Computed values

At the r²SCAN level, Cu4TiS4 (I-42m, no. 121) shows an average volume per atom of 17.8 Å³/atom.

According to r2SCAN+rVV10, LaZnNS (R3m, no. 160) has an average volume per atom of 19.5 Å³/atom.

At the r2SCAN+rVV10 level, AgScTe2 (P3m1) shows an average volume per atom of 28.8 Å³/atom.

At the r2SCAN+rVV10 level, Cs2RbAlCl6 (C2/m, no. 12) (nonmagnetic calculation) shows an average volume per atom of 30.7 Å³/atom.

According to r2SCAN+rVV10, SrSn2Cl6 (Amm2, no. 38) has an average volume per atom of 26.3 Å³/atom.

At the r2SCAN+U level, CuFe3O6 (R3, no. 146) shows an average volume per atom of 10.0 Å³/atom.

In experiments on MoCoB (Pnma), the volume is 10.39 Å³/atom (diffraction). At the r²SCAN level, MoCoB (Pnma, no. 62) shows an average volume per atom of 10.1 Å³/atom.

According to r²SCAN, NbCuSiH (P4/nmm, no. 129) has an average volume per atom of 11.1 Å³/atom.